Calculated properties

| Compound | Symmetry | Method | Remark | Average volume per atom [Å³ per atom] | lab value |
|---|---|---|---|---|---|
| Zr6C3N2 | C2/m | SevenNet-l3i5 (machine-learned potential) | - | 14.1 | - |
| AlBaHSn | No. 156 | PBEsol | - | 23.3 | - |
| Ba4GeO8Si | No. 6 | PBEsol | - | 17.2 | - |
| As2BaMnO8 | No. 12 | r2SCAN+rVV10 | not the ground state | 13.7 | - |
| MnPd8 | No. 139 | PBEsol | - | 14.4 | - |
| Mg3O2Se4Zn3 | No. 155 | PBEsol | - | 19.4 | - |
| BBaNaO3 | No. 12 | vdW-DF3-opt2 | - | 13.4 | volume 13.51 Å³/atom (diffraction) |
| RhSeI | P21/m | rev-vdW-DF2 | - | 25.5 | - |
| Ta4Nb4Ru | I4/mmm | r²SCAN | - | 17.5 | - |
| GeNi4Zn3 | No. 69 | LAK | - | 12.3 | - |
| CoPt2Ni9 | P-3m1 | EAM (force field) | - | 11.2 | - |
| SrPtWO6 | P312 | r²SCAN | - | 14.1 | - |
| Cd4HgS4Te | No. 8 | PET-MAD-S 1.6 (machine-learned potential) | - | 27.2 | - |
| BiCl6CsMn | No. 149 | r²SCAN | - | 35.2 | - |
| Fe4P2Sc | No. 136 | PBEsol | - | 11.6 | - |
| Ba2CuF2O2 | No. 139 | SevenNet-l3i5 (machine-learned potential) | - | 16.6 | - |
| CsRb2Ag3As2 | R-3m | PET-MAD-S 1.6+D3(BJ) (machine-learned potential) | - | 29.8 | - |
| Al2CoIr2NiZr2 | No. 115 | PBEsol | - | 14.8 | - |
| GeMnNi | No. 62 | r²SCAN | - | 13.2 | - |
| AlC2Ti4Zn | No. 38 | PBEsol | - | 13.5 | - |
| Bi3Ir4SbSe4 | No. 146 | HSE06 | - | 20.6 | - |
| Ba2MnSi3 | Fmmm | PBEsol | - | 25.0 | - |
| NbSe6W2 | No. 8 | r2SCAN+D3(BJ) | - | 20.9 | - |
| ClCsHORb | No. 8 | PBEsol | - | 25.8 | - |
| Ga2SrZn | No. 63 | r2SCAN+D3(BJ) | - | 20.7 | - |
| KS4SiY | No. 4 | HSE06 | - | 25.1 | - |
| Ag2In3SnZr2 | No. 69 | PET-OMat-S (machine-learned potential) | - | 21.2 | - |
| AlCo3Mn2 | No. 65 | r2SCAN+rVV10 | - | 11.3 | - |
| barium orthostannate | No. 40 | PBEsol | - | 18.9 | Ba2SnO4 (I4/mmm): volume 16.17 Å³/atom (diffraction) |
| AlCrMnTi | No. 216 | MACE-MPA-0 (machine-learned potential) | - | 13.5 | - |
| AgCl3Sn | No. 148 | PET-MAD-S 1.6 (machine-learned potential) | - | 27.4 | - |
| FeLa | No. 166 | MACE-MPA-0 (machine-learned potential) | - | 25.9 | - |